Computed values

| Formula | Symmetry | Case | measured | Theory | Remark | Result |
|---|---|---|---|---|---|---|
| Al3ScO6 | Pm, monoclinic | - | - | DFT-PBEsol | - | average volume per atom 14.6 Å³/atom |
| Li4LaCaGe4 | C2/m, monoclinic | - | - | DFT (r2SCAN) | doubtful: it includes the strain energy of another functional's geometry | enthalpy of formation -0.60 eV/atom |
| SbVSe4 | P-6m2, hexagonal | - | - | PBE+D3(BJ) | - | length of lattice vector a 3.468 Å; c-axis length 12.84 Å; theoretical density 6.067 g/cm3; mean nearest-neighbour distance 2.653 Å; minimum distance from Se to its nearest neighbors 2.532 Å; largest Se–ligand distance in the first coordination shell 2.773 Å |
| GaInO3 | Cm, monoclinic | uniaxially strained by +1.6% along [001] | unstrained GaInO3 (β-Ga2O3 type, C2/m): band gap 3.3 eV (approximate) | DFT-PBEsol | - | calculated band gap E_g 1.14 eV |
| ordered AgTa0.5Nb0.5O3 | R-3, rhombohedral | uniaxially strained by +2% along [0001] | - | DFT-PBEsol | - | average transverse strain -0.710 % |
| InS | P63/mmc, hexagonal | - | InS (Pnnm): smallest direct gap 2.45 eV (single crystal, 290 K, electroreflectance) | DFT (r2SCAN) | - | calculated E_g^dir 1.192 eV |
| Al2BiLaO6 | R32, rhombohedral | biaxially strained by +1.5% in the (0001) plane, cell otherwise fixed | - | DFT-PBE | - | mean nearest-neighbour distance 2.049 Å; minimum distance from O to its nearest neighbors 1.943 Å; largest O–ligand distance in the first coordination shell 1.957 Å |
| TaAlBa2O6 | Fm-3m, cubic | - | - | DFT (r2SCAN) | - | calculated E_g^dir 4.137 eV |
| ordered Hf0.25Zr0.75O2 | P2, monoclinic | - | - | HSEsol | - | calculated band gap E_g 5.88 eV |
| ReMoS2Se2 | - | 2D form, +4.5% in-plane uniaxial strain perpendicular to the shortest lattice vector, other dimensions fixed | - | DFT-PBEsol | - | DOS within ~0.2 eV of E_F 0.519 states/eV per atom; strain-induced change in total energy 15.20 meV per atom; σ_2D (uniaxial, tensile positive) 3.618 N/m |
| SnPbK2Br6 | P4/mmm, tetragonal | 0.5 GPa | - | PET-OMAD-S (machine-learned potential) | - | average volume per atom 38.0 Å³/atom |
| InAlO3 | P63/mmc | at 6 GPa | - | PBEsol+D3(BJ) | - | average volume per atom 10.6 Å³/atom |
| SnFeLiO4 | Imma, orthorhombic | - | - | PBE+U | - | largest local spin magnetic moment μ_spin 4.300 Bohr magnetons |
| VSnAs2Cl2 | P2/m | - | - | rVV10 | - | DOS within ~0.2 eV of E_F 0.559 states/eV per atom; degree of spin polarisation around E_F 40.53 %; largest local spin magnetic moment μ_spin 0.829 Bohr magnetons |
| Hf2Ge3O10 | C2/m, monoclinic | - | - | LAK | doubtful | reciprocal of the direction-averaged inverse hole effective mass 1.105 mₑ |
| CrLiO2 | C2/m, monoclinic | - | - | DFT-PBEsol | - | mean bond length between the Li site and its 6 nearest neighbours 2.098 Å |